When an atomically thin sheet of GeBiSbTe4 (uniaxially strained in-plane by +4%, normal to a shortest lattice vector) is calculated with DFT-PBE, the electron affinity is 4.50 eV.

When tetragonal Pd3Pt3CoMn (P-4m2) (-3.6% strain applied along the [001] axis) is calculated with revTPSS, the density of states within about 0.2 eV of the Fermi level is 0.973 states/eV per atom, the spin polarisation near the Fermi level is -10.74 % and the largest spin moment on one atom is 3.828 μB.

We ran PBE0@PBE on tetragonal AgAuF4 (silver tetrafluoroaurate) (I4/mcm) ((001) plane strained biaxially by +2%, remaining dimensions unchanged) and found that its calculated smallest direct gap is 4.034 eV.

We ran DFT (LDA) on tetragonal SnInCu (I4mm) (remark: doubtful) and found that its mean Fermi velocity is 10.01 10⁵ m/s.

We ran MACE-MPA-0 (machine-learned potential) on MgGeSi2O7 (C2) and found that its lowest optical phonon at the zone centre (negative if imaginary) is -92.21 cm⁻¹.

We ran DFT (r2SCAN) on cubic Zn3P2 (zinc phosphide) (Ia-3) (at 10 GPa) and found that its volume is 16.5 Å³/atom. In the lab, Zn3P2 (P42/nmc) at ambient pressure shows a volume of 18.59 Å³/atom (diffraction).

When rhombohedral ScLiS2 (R-3m) (-1% (0001) biaxial strain) is calculated with PBE+D3(BJ)-ATM, the volume is 16.9 Å³/atom.

We ran DFT (LDA) on tetragonal Sc2LaS4I (P4/mmm) and found that its formation energy is -1.96 eV/atom.

We ran DFT-PBEsol on hexagonal Ni13Y3B2 (P6/mmm) (at 1.5 GPa) and found that its change in volume is -0.864 %.

We ran DFT-PBEsol on rhombohedral AlMg4Sb (R-3m) (in the unit cell of Mg4InSb) (remark: doubtful) and found that its density of states within about 0.2 eV of the Fermi level is 0.234 states/eV per atom.

We ran HSEsol on orthorhombic TiSiO4 (titanium orthosilicate) (Cmmm) and found that its calculated band gap is 2.54 eV.

When orthorhombic Ni2FeCr (Pmmm) (+0.8% (001) biaxial strain) is calculated with SevenNet-l3i5 (machine-learned potential), the energy relative to the unstrained cell is 1.555 meV/atom and the mean in-plane stress, positive in tension is 2.813 GPa.

We ran DFT-PBE on FeCoMnNi (Pmmm) (+2% uniaxial strain along [100], other dimensions held) and found that its net magnetic moment is 1.11 μB/atom. In experiments on unstrained FeCoMnNi (fcc, Fm-3m), the saturation moment per atom is 0.19 μB (as-cast, not at 0 K).

We ran DFT (r2SCAN) on orthorhombic FeAgLa4O8 (Cmmm) and found that its largest spin moment on one atom is 3.990 μB.

When an atomically thin sheet of Hf4Se3S5 (in-plane ε_xx = ε_yy = -1.2%) is calculated with HSE06@PBE, the electron affinity is 4.86 eV.

We ran DFT-PBEsol on hexagonal SnRu3YSi (P-6m2) (+3.6% (0001) biaxial strain) and found that its largest spin moment on one atom is 0.000 μB.

We ran HSE06@PBE on trigonal AlGa4In3S8 (P3m1) (in the unit cell of In3Ga4AlSe8) and found that its calculated smallest direct gap is 1.272 eV.

We ran MACE-MPA-0 (machine-learned potential) on CoNi2Ru (P3m1) and found that its bulk modulus is 208 GPa.

We ran WC on tetragonal Al2CoCu (P4/mmm) (in the unit cell of TiCoAl2) and found that its calculated band gap is 0.00 eV.

We ran DFT-PBE on Cd3Zn2O5 (R-3m) (+2% uniaxial strain along [0001]) and found that its calculated band gap is 0.00 eV. Experiment gives Cd0.6Zn0.4O (alloy, Fm-3m) an optical gap of 3.0 eV (film, Transmission and reflection).

When CoNiB (Fmmm) is calculated with PET-OMat-S (machine-learned potential), the volume is 8.6 Å³/atom.

We ran rSCAN on monoclinic Ge4SSe3 (Pm) (+1.2% (001) biaxial strain) and found that its calculated smallest direct gap is 1.228 eV.

When WMoS2Se2 (P-6m2) (-3% biaxial strain in the (0001) plane) is calculated with GFN1-xTB (tight binding) (remark: doubtful: it relaxed to a cell whose proportions differ from the given one's by over 8%), the energy relative to the unstrained cell is 21.11 meV/atom and the mean in-plane stress, positive in tension is -6.549 GPa.

We ran DFT-PBE on Ti6PtNi6Ga16 (Fm-3m) and found that its lattice constant a is 11.95 Å.